Computed values

According to r2SCAN, rhombohedral W3Mo3SnGe (R3) (on the lattice of Nb3Mo3SnGe) has a near-Fermi-level density of states (DOS, window half-width ≈ 0.2 eV) of 0.498 states/eV per atom.
According to PBEsol, TiWPt6 (P-6m2) has a near-Fermi-level density of states (DOS, window half-width ≈ 0.2 eV) of 0.640 states/eV per atom, a Hill-averaged shear modulus G_H of 110.1 GPa, a VRH-averaged elastic modulus E of 293.0 GPa, an elastic constant C11 of 477.9 GPa, an elastic constant C12 of 200.4 GPa and an elastic constant C13 of 196.3 GPa.
At the HSE03 level, tetragonal Cu2IrHg (P4/mmm) (on the lattice of Cu2IrZn) shows a near-Fermi-level density of states (DOS, window half-width ≈ 0.2 eV) of 0.383 states/eV per atom and an average Fermi velocity of 6.084 10⁵ m/s.
At the HISS level, VTiSiC3 (P3m1) (+3.6% shear strain between [11-20] and [1-100]) shows a near-Fermi-level density of states (DOS, window half-width ≈ 0.2 eV) of 0.221 states/eV per atom, a strain energy per atom of 5.705 meV per atom and a tangential stress of 4.496 GPa.
According to r2SCAN, orthorhombic Li5AgCu4 (Cmmm) (-2.25% uniaxial strain along [100]) has a near-Fermi-level density of states (DOS, window half-width ≈ 0.2 eV) of 0.292 states/eV per atom and a uniaxial stress (tension positive) of -1.632 GPa.
According to r²SCAN-L, orthorhombic V2Ni (Fmmm) (+2% biaxial strain in the (010) plane) has a near-Fermi-level density of states (DOS, window half-width ≈ 0.2 eV) of 1.069 states/eV per atom, an average Fermi velocity of 3.159 10⁵ m/s, a strain energy per atom of 7.505 meV per atom and an average in-plane stress (tensile positive) of 4.646 GPa.
According to SOGGA11, tetragonal ZnAgCu (I4mm) (remark: doubtful: it relaxed to a cell whose proportions differ from the given one's by over 8%) has a near-Fermi-level density of states (DOS, window half-width ≈ 0.2 eV) of 0.316 states/eV per atom and an average Fermi velocity of 10.67 10⁵ m/s.
According to HSE06, ZrW (Fd-3m) has a near-Fermi-level density of states (DOS, window half-width ≈ 0.2 eV) of 0.847 states/eV per atom and an average Fermi velocity of 6.549 10⁵ m/s.
At the PBEsol level, orthorhombic Ir2PtCu2Al3 (Cmm2) shows a near-Fermi-level density of states (DOS, window half-width ≈ 0.2 eV) of 0.346 states/eV per atom, a Hill-averaged shear modulus G_H of 65.79 GPa, a VRH-averaged elastic modulus E of 178.2 GPa, a Poisson's ratio (Voigt–Reuss–Hill average) of 0.354, a longitudinal acoustic velocity (polycrystalline average) of 4.900 km s⁻¹ and a transverse acoustic velocity v_T in polycrystalline form of 2.327 km s⁻¹.
According to HSE06, orthorhombic Ba2AuCu (Amm2) (on the lattice of Ca2AuCu) has a near-Fermi-level density of states (DOS, window half-width ≈ 0.2 eV) of 0.669 states/eV per atom and an average Fermi velocity of 4.597 10⁵ m/s.
According to rVV10, trigonal HfZrSe3Te (P3m1) has a near-Fermi-level density of states (DOS, window half-width ≈ 0.2 eV) of 0.200 states/eV per atom.
At the PBEsol level, cubic CrMn2Ga (Fm-3m) (-1.2% biaxial strain in the (001) plane) (remark: doubtful) shows a near-Fermi-level density of states (DOS, window half-width ≈ 0.2 eV) of 0.778 states/eV per atom, an average Fermi velocity of 2.249 10⁵ m/s, a spin polarisation of the electronic states near the Fermi level of -72.24 %, a maximum local spin moment of 0.911 μB, a strain energy per atom of 2.926 meV per atom and an average in-plane stress (tensile positive) of -3.457 GPa.
At the PBEsol+U+SOC level, tetragonal ScAg2Si2 (I4/mmm) shows a near-Fermi-level density of states (DOS, window half-width ≈ 0.2 eV) of 0.267 states/eV per atom.
At the r2SCAN level, orthorhombic MgRhZn (Amm2) (+3% biaxial strain in the (100) plane, other dimensions held) shows a near-Fermi-level density of states (DOS, window half-width ≈ 0.2 eV) of 0.253 states/eV per atom, a strain energy per atom of 21.68 meV per atom and an average in-plane stress (tensile positive) of 7.320 GPa.
According to SCAN, hexagonal ZrCuSn (P63mc) (+1% biaxial strain in the (0001) plane) has a near-Fermi-level density of states (DOS, window half-width ≈ 0.2 eV) of 0.312 states/eV per atom.
According to HSE06, orthorhombic LaZnInGa2 (Imm2) (on the lattice of LaAuInGa2) has a near-Fermi-level density of states (DOS, window half-width ≈ 0.2 eV) of 0.228 states/eV per atom.
At the rMS-RPBEl level, GaSbOS2 (P4/nmm) shows a near-Fermi-level density of states (DOS, window half-width ≈ 0.2 eV) of 0.162 states/eV per atom.
At the PBEsol level, Ta3IrGa5 (P-62m) shows a near-Fermi-level density of states (DOS, window half-width ≈ 0.2 eV) of 0.685 states/eV per atom.
According to HISS, hexagonal WPt3 (P63/mmc) (remark: doubtful) has a near-Fermi-level density of states (DOS, window half-width ≈ 0.2 eV) of 0.386 states/eV per atom.
According to PBEsol, tetragonal BaPdGe3 (I4mm) (-3% uniaxial strain along [110]) has a near-Fermi-level density of states (DOS, window half-width ≈ 0.2 eV) of 0.363 states/eV per atom, a strain energy per atom of 5.868 meV per atom and a uniaxial stress (tension positive) of -3.055 GPa.
At the PBEsol level, Ca3MgCu2 (P4/mmm) (-1% biaxial strain in the (100) plane) shows a near-Fermi-level density of states (DOS, window half-width ≈ 0.2 eV) of 0.820 states/eV per atom, a strain energy per atom of 0.853 meV per atom and an average in-plane stress (tensile positive) of -0.609 GPa.
At the PBEsol level, FeIrRhGe (F-43m) shows a near-Fermi-level density of states (DOS, window half-width ≈ 0.2 eV) of 1.318 states/eV per atom, an average Fermi velocity of 1.828 10⁵ m/s, a spin polarisation of the electronic states near the Fermi level of -71.55 % and a maximum local spin moment of 2.950 μB.
According to PBEsol, AlZr2Au3 (P4/mmm) (on the lattice of MgZr2Au3) has a near-Fermi-level density of states (DOS, window half-width ≈ 0.2 eV) of 0.722 states/eV per atom, a direction-averaged ω_p of 6.220 eV, a ħω_p,ab of 6.794 eV, an orientation-averaged ρλ product of 8.601 10⁻¹⁶ Ω m², an in-plane ρ_0 × λ (⊥ c) of 7.087 10⁻¹⁶ Ω m² and a (ρλ)_c of 15.02 10⁻¹⁶ Ω m².
According to r2SCAN, CsKSbF6 (P3m1) (on the lattice of CsKBiF6) has a near-Fermi-level density of states (DOS, window half-width ≈ 0.2 eV) of 0.471 states/eV per atom.
At the PBEsol level, FeIr2Rh (I-4m2) (at 4 GPa) shows a near-Fermi-level density of states (DOS, window half-width ≈ 0.2 eV) of 1.074 states/eV per atom, an average Fermi velocity of 3.674 10⁵ m/s, a spin polarisation of the electronic states near the Fermi level of 1.88 % and a maximum local spin moment of 2.419 μB.
At the r2SCAN level, Fe2AlSi (P4/mmm) (-3.6% biaxial strain in the (100) plane) shows a near-Fermi-level density of states (DOS, window half-width ≈ 0.2 eV) of 0.723 states/eV per atom, an average Fermi velocity of 3.087 10⁵ m/s, a strain energy per atom of 38.88 meV per atom and an average in-plane stress (tensile positive) of -16.88 GPa.
At the AM05+SOC level, tetragonal LaMn2Si2 (I4/mmm) shows a near-Fermi-level density of states (DOS, window half-width ≈ 0.2 eV) of 0.712 states/eV per atom, a maximum local spin moment of 1.980 μB and a highest atom-resolved orbital moment m_L in absolute value of 0.027 μB. As measured, it has an ordered moment of 2.4 μB (for Mn, roughly, the total moment in a canted structure, at 2 K, by neutron diffraction).
According to r2SCAN, trigonal Hf6CNO (P312) (-1.5% uniaxial strain along [1-100]) has a near-Fermi-level density of states (DOS, window half-width ≈ 0.2 eV) of 0.603 states/eV per atom, a strain energy per atom of 3.130 meV per atom and a uniaxial stress (tension positive) of -4.231 GPa.
At the SG4 level, tetragonal HfMoN (P4/nmm) shows a near-Fermi-level density of states (DOS, window half-width ≈ 0.2 eV) of 0.400 states/eV per atom, a Hill-averaged shear modulus G_H of 159.2 GPa, a VRH-averaged elastic modulus E of 401.0 GPa, an elastic constant C11 of 507.0 GPa, an elastic constant C12 of 164.3 GPa and an elastic constant C13 of 159.5 GPa.
At the rev-vdW-DF2 level, orthorhombic TaW3B4 (Pmm2) shows a near-Fermi-level density of states (DOS, window half-width ≈ 0.2 eV) of 0.353 states/eV per atom.
According to LDA, tetragonal CaIrRuSn2 (I-4m2) has a near-Fermi-level density of states (DOS, window half-width ≈ 0.2 eV) of 0.549 states/eV per atom.
According to rev-vdW-DF2, tetragonal PbNb2GaSb2 (P-4m2) has a near-Fermi-level density of states (DOS, window half-width ≈ 0.2 eV) of 0.431 states/eV per atom.